Computed values

Compound & Symmetry & System & expt. & Theory & Remark & Effective mass of electrons [m_0] \\
\hline
Zn5HgSe6 & P3m1 & - & - & LAK & - & 0.15 \\
Cu$_5$YBa$_2$S$_6$ & No. 12 & biaxially strained by -0.75% in the (100) plane & - & PBE & - & 0.57 \\
LaRbO$_2$ & No. 166 & - & - & LDA & - & 0.65 \\
ordered WSe$_{0.25}$S$_{1.75}$ & No. 8 & biaxially strained by -2% in the (100) plane & - & PBE+D3(BJ) & doubtful & 0.44 \\
α-caesium lead iodide & No. 221 & - & - & r2SCAN+D3(BJ) & - & 0.17 \\
lonsdaleite silicon & - & - & Si (Fd-3m): electron mass 0.26 mₑ (a conductivity mass) & PBEsol & doubtful: the gap is so narrow that the bands may be inverted & 0.27 \\
CdSnMgO3 & P4mm & at 6 GPa & - & PBE+D3(BJ) & doubtful & 0.40 \\
ordered Hf$_{0.4}$Zr$_{0.6}$O$_2$ & No. 12 & - & - & PBEsol & - & 0.86 \\
AgNaH$_2$O$_2$ & No. 28 & biaxially strained by +2.4% in the (010) plane & - & PBEsol & - & 0.66 \\
Y2C2N4O & C2/c & +0.5% biaxial strain in the (001) plane & - & PBE & doubtful & 1.74 \\
In$_3$BiO$_6$ & No. 146 & - & - & BLYP & - & 1.06 \\
Ga$_2$InSc$_3$N$_6$ & No. 8 & biaxially strained by +1.5% in the (001) plane & - & PBEsol & - & 0.48 \\
ordered W$_{0.75}$Mo$_{0.25}$Se$_2$ & No. 187 & +2% uniaxial strain parallel to [11$\bar{2}$0] & - & r2SCAN+rVV10 & doubtful & 0.59 \\
Ba2SrTi3O9 & P-3m1 & -3% uniaxial strain along [11-20] & - & PBE & - & 0.58 \\
SnTiSrBaO$_6$ & No. 99 & - & - & PBE & doubtful & 0.67 \\
ilmenite-type MgGeO3 & R-3 & - & - & GLLB-SC & - & 0.41 \\
ilmenite-type MgSnO3 & R-3 & at 2.5 GPa & - & PBEsol & - & 0.29 \\
Mg$_3$SeTe$_2$ & No. 156 & - & - & PBE+D3(BJ) & - & 0.20 \\
Al$_2$GaSb$_3$ & No. 119 & - & - & r²SCAN & - & 0.12 \\
ordered Cd$_{0.4}$Zn$_{0.6}$S$_{0.6}$Se$_{0.4}$ & No. 160 & biaxially strained by -0.8% in the (0001) plane & - & LDA & - & 0.11 \\
Y$_2$GaN$_3$ & No. 156 & - & - & PBE & - & 0.23 \\
yttrium orthoaluminate (YAlO$_3$) & No. 160 & - & - & PBEsol & - & 0.41 \\
Li2SiO3 & Cmc21 & - & - & LDA & - & 0.57 \\
WMoS4 & P-6m2 & +2.4% biaxial strain in the (0001) plane, other dimensions held & - & PBE+D3(BJ) & - & 0.62 \\
magnesium metatitanate (MgTiO$_3$) & No. 148 & with the lattice vectors of CdTiO$_3$ & - & rev-vdW-DF2 & - & 3.51 \\
ordered Ge$_{0.5}$Si$_{0.5}$O$_2$ & No. 4 & biaxially strained by +2% in the (001) plane & - & LDA & - & 0.55 \\
SnSi$_2$O$_6$ & No. 5 & - & - & WC & - & 0.54 \\
CaGaGeH & P3m1 & +2% biaxial strain in the (0001) plane, other dimensions held & - & PBE & doubtful & 0.20 \\
Sc$_5$GaN$_6$ & No. 187 & -1.5% uniaxial strain parallel to [0001] & - & r²SCAN & - & 0.55 \\
Br$_2$Cl$_3$F$_3$ & No. 8 & - & - & PBE+D3(BJ) & doubtful & 1.63 \\
Al$_2$ScLaO$_6$ & No. 164 & - & - & revPBE & - & 0.42 \\
TiGeSi$_2$O$_8$ & No. 71 & biaxially strained by +2% in the (100) plane & - & PBEsol & - & 0.93 \\